Calculated properties

OFR2 gives In2BiTe (R-3m) a formation enthalpy of -0.17 eV atom⁻¹.

DFT-LDA gives ScLu2AlO6 (C2/m) (remark: doubtful: it includes the strain energy of another functional's geometry) a formation enthalpy of -3.70 eV atom⁻¹.

BLYP predicts that ZnSi (Pnma) (remark: doubtful: it includes the strain energy of another functional's geometry) has a formation enthalpy of 0.36 eV atom⁻¹.

DFT-LDA predicts that MnFe2Al3 (Cmmm) (remark: doubtful: it includes the strain energy of another functional's geometry) has a formation enthalpy of -0.23 eV atom⁻¹.

PET-OMat-S (machine-learned potential) gives Zn3BiI3 (Pm) a formation enthalpy of -0.41 eV atom⁻¹.

DFT-LDA predicts that In2GaAlP3Sb (Cm) (remark: doubtful: it includes the strain energy of another functional's geometry) has a formation enthalpy of -0.23 eV atom⁻¹.

DFT (PBEsol) gives Ir4Bi4SeS3 (R3) a formation enthalpy of -0.30 eV atom⁻¹.

DFT-LDA gives Y4ScAlN6 (C2/m) (remark: doubtful: it includes the strain energy of another functional's geometry) a formation enthalpy of -1.86 eV atom⁻¹.

DFT (PBEsol) gives VRh2Pd (P4/mmm) a formation enthalpy of -0.30 eV atom⁻¹.

DFT (r2SCAN) gives Ga3AlNAs3 (Cm) a formation enthalpy of -0.40 eV atom⁻¹.

MACE-MPA-0 (machine-learned potential) gives ZrRhCo4 (F-43m) a formation enthalpy of -0.25 eV atom⁻¹.

When PtSi (Pnma) is measured, the formation enthalpy is -120 kJ/mol (298.15 K). DFT (PBEsol) predicts that PtSi (Cmcm) has a formation enthalpy of -0.64 eV atom⁻¹.

optPBE-vdW predicts that K2SeS (P63mc) has a formation enthalpy of -1.06 eV atom⁻¹.

DFT (PBEsol) gives SnTl2Se2O8 (R-3m) a formation enthalpy of -0.87 eV atom⁻¹.

revTPSS gives MgTlO6Br (P312) a formation enthalpy of -0.48 eV atom⁻¹.

optB86b-vdW gives TaNb2MoP4 (P3m1) a formation enthalpy of -0.92 eV atom⁻¹.